Computed values

VGeSi [I4mm] by r2SCAN meta-GGA => phonon-limited basal-plane resistivity at 300 K 11.87 uOhm cm, phonon-induced electrical resistivity in the c direction at 300 K 15.45 uOhm cm, electron-phonon mass enhancement parameter λ 0.261, electronic MFP λ_e (T = 300 K) 9.850 nm
MoVC [P3m1], on the lattice of TaVC by DFT (PBEsol) => phonon-limited basal-plane resistivity at 300 K 14.64 uOhm cm, phonon-induced electrical resistivity in the c direction at 300 K 11.61 uOhm cm, electron-phonon mass enhancement parameter λ 0.300, electronic MFP λ_e (T = 300 K) 7.786 nm
LuRu2Si2 [I4/mmm] by DFT (PBEsol) => phonon-limited basal-plane resistivity at 300 K 19.94 uOhm cm, phonon-induced electrical resistivity in the c direction at 300 K 12.42 uOhm cm, electron-phonon mass enhancement parameter λ 0.305, electronic MFP λ_e (T = 300 K) 7.898 nm
TiW2N3 [P-6m2] by r2SCAN meta-GGA => phonon-limited basal-plane resistivity at 300 K 35.90 uOhm cm, phonon-induced electrical resistivity in the c direction at 300 K 60.78 uOhm cm, electron-phonon mass enhancement parameter λ 0.726, electronic MFP λ_e (T = 300 K) 3.502 nm
LiAg [P-6m2] by r2SCAN meta-GGA => phonon-limited basal-plane resistivity at 300 K 5.749 uOhm cm, phonon-induced electrical resistivity in the c direction at 300 K 7.829 uOhm cm, electron-phonon mass enhancement parameter λ 0.324, electronic MFP λ_e (T = 300 K) 15.55 nm
gamma titanium monoaluminide by r2SCAN meta-GGA => phonon-limited basal-plane resistivity at 300 K 14.52 uOhm cm, phonon-induced electrical resistivity in the c direction at 300 K 26.70 uOhm cm, electron-phonon mass enhancement parameter λ 0.384, electronic MFP λ_e (T = 300 K) 6.123 nm [measured: TiAl (phase not stated): resistivity 48.5 μΩ cm (fused sample)]
shandite Ni3Sn2S2, +1.2% uniaxial strain along [0001] by DFT (PBEsol) => phonon-limited basal-plane resistivity at 300 K 37.04 uOhm cm, phonon-induced electrical resistivity in the c direction at 300 K 85.03 uOhm cm, electron-phonon mass enhancement parameter λ 0.424, electronic MFP λ_e (T = 300 K) 5.420 nm [measured: unstrained Ni3Sn2S2 (R-3m): resistivity 40 μΩ cm (polycrystal, 98% dense, 300 K, Linseis LSR3-800)]
CaF2-type nickel disilicide, -2.25% uniaxial strain along [001] by r2SCAN meta-GGA => phonon-limited basal-plane resistivity at 300 K 11.16 uOhm cm, phonon-induced electrical resistivity in the c direction at 300 K 12.37 uOhm cm, electron-phonon mass enhancement parameter λ 0.269, electronic MFP λ_e (T = 300 K) 14.16 nm [measured: unstrained NiSi2 (Fm-3m): resistivity 50 μΩ cm (approximate value, silicide formed at 750 C), resistivity 50 μΩ cm (approximate)]
tantalum mononitride (TaN) [P-62m] by r2SCAN meta-GGA => phonon-limited basal-plane resistivity at 300 K 11.08 uOhm cm, phonon-induced electrical resistivity in the c direction at 300 K 11.49 uOhm cm, electron-phonon mass enhancement parameter λ 0.115, electronic MFP λ_e (T = 300 K) 33.71 nm [measured: resistivity 128 μΩ cm (ε)]
epsilon-zirconium(II) hydride by DFT (PBEsol) => phonon-limited basal-plane resistivity at 300 K 13.00 uOhm cm, phonon-induced electrical resistivity in the c direction at 300 K 12.37 uOhm cm, electron-phonon mass enhancement parameter λ 0.186, electronic MFP λ_e (T = 300 K) 16.32 nm
ditantalum silicide (Ta2Si) [I4/mcm], at 12 GPa by DFT (PBEsol) => phonon-limited basal-plane resistivity at 300 K 40.65 uOhm cm, phonon-induced electrical resistivity in the c direction at 300 K 23.44 uOhm cm, electron-phonon mass enhancement parameter λ 0.336, electronic MFP λ_e (T = 300 K) 5.914 nm [measured: Ta2Si (C16, I4/mcm) at ambient pressure: resistivity 124 μΩ cm]
TaHfC2 [P4/mmm], on the lattice of TaNbC2 by r2SCAN meta-GGA => phonon-limited basal-plane resistivity at 300 K 14.81 uOhm cm, phonon-induced electrical resistivity in the c direction at 300 K 11.61 uOhm cm, electron-phonon mass enhancement parameter λ 0.561, electronic MFP λ_e (T = 300 K) 7.609 nm
vanadium metal (V) [Im-3m], -0.5% biaxial strain in the (001) plane by r2SCAN meta-GGA (remark: doubtful) => phonon-limited basal-plane resistivity at 300 K 29.29 uOhm cm, phonon-induced electrical resistivity in the c direction at 300 K 29.57 uOhm cm, electron-phonon mass enhancement parameter λ 1.833, electronic MFP λ_e (T = 300 K) 1.376 nm [measured: unstrained V (Im-3m): resistivity 20 μΩ cm (293 K), resistivity 19.9 μΩ cm (295 K, residual resistivity subtracted); unstrained V (bcc, Im-3m): electron–phonon coupling constant 0.6]
211 MAX phase Ti2AlC, at 5 GPa by DFT (PBEsol) => phonon-limited basal-plane resistivity at 300 K 7.841 uOhm cm, phonon-induced electrical resistivity in the c direction at 300 K 29.75 uOhm cm, electron-phonon mass enhancement parameter λ 0.149, electronic MFP λ_e (T = 300 K) 16.57 nm [measured: Ti2AlC (211 MAX phase, P63/mmc) at ambient pressure: resistivity 36 μΩ cm (300 K); Ti2AlC (P63/mmc) at ambient pressure: resistivity 36 μΩ cm (295 K)]
VSb2 [I4/mcm] by r2SCAN meta-GGA => phonon-limited basal-plane resistivity at 300 K 56.98 uOhm cm, phonon-induced electrical resistivity in the c direction at 300 K 51.81 uOhm cm, electron-phonon mass enhancement parameter λ 0.538, electronic MFP λ_e (T = 300 K) 3.249 nm
WC-type tantalum monocarbide by DFT (PBEsol) (remark: doubtful) => phonon-limited basal-plane resistivity at 300 K 61.86 uOhm cm, phonon-induced electrical resistivity in the c direction at 300 K 101.2 uOhm cm, electron-phonon mass enhancement parameter λ 2.005, electronic MFP λ_e (T = 300 K) 1.142 nm [measured: TaC (NaCl type, Fm-3m): resistivity 30 μΩ cm; TaC (cubic (A1), Fm-3m): resistivity 25 μΩ cm; TaC (rock salt, Fm-3m): electron–phonon coupling constant 0.65 (powder, by McMillan's formula, specific heat and Tc with McMillan formula)]